r²SCAN run on tetragonal ThBi2 (P4/nmm, #129), (100) face, 4.5 Å thick finished: vacuum work function = 4.79 eV
rev-vdW-DF2 run on WMoTe4 (Pmmn), sheet, 1 layer finished: cleavage energy Ecl = 0.37 J m⁻²
PBEsol run on orthorhombic MgZnSiO4 (Imma, #74) finished: direction-averaged hole mass mh (harmonic mean) = 1.118 mₑ
PBE run on tetragonal GeSiO4 (P-42_1m, #113), (100) face, 8.7 Å thick finished: conduction band minimum below the vacuum level = 5.58 eV
MACE-MPA-0 (machine-learned potential) run on cubic Al (Fm-3m, #225) finished: arithmetic mean of the Voigt and Reuss shear moduli = 27.56 GPa, Hill-averaged Young's modulus = 74.33 GPa, elastic stiffness c11 = 115.0 GPa, elastic stiffness c12 = 65.06 GPa, elastic stiffness c44 = 29.42 GPa, νH = 0.348; vs experimental value: shear modulus = 26.1 GPa (fcc, polycrystal), Young's modulus = 69 GPa (293 K), C11 = 107 GPa (cubic, single crystal, 298 K), C12 = 62 GPa (fcc), C44 = 28.34 GPa (single crystal, 300 K), Poisson's ratio = 0.334
r²SCAN+rVV10 run on monoclinic GaAlS3 (Cc, #9) (remark: doubtful: it includes the strain energy of another functional's geometry) finished: formation energy per atom = -1.08 eV per atom
PBE run on zinc blende AlN finished: formation energy per atom = -1.35 eV per atom; vs experimental value: AlN (P63mc): formation enthalpy = -1.65 eV/atom (298 K, Kubaschewski thermochemical tables)
PBEsol run on tetragonal Si3CGe2 (I-4m2, #119), (100) face, 3.6 Å thick finished: conduction band minimum below the vacuum level = 4.23 eV
PET-OMAD-S+D3(BJ) (machine-learned potential) run on trigonal In2PSb (P3m1, #156), (11-20) face, 8.9 Å thick finished: E_surf = 0.63 J m⁻²
PBE run on hexagonal WMo3C4 (P-6m2, #187) finished: density of states within about 0.4 eV of the Fermi energy = 0.202 states/eV per atom
PBEsol run on In2SeS, nanosheet finished: calculated largest gap near EF = 1.785 eV, calculated gap between the highest occupied and lowest unoccupied levels = 1.785 eV
MACE-MPA-0 (machine-learned potential) run on trigonal HfTa2C3 (P-3m1, #164) finished: incompressibility = 353 GPa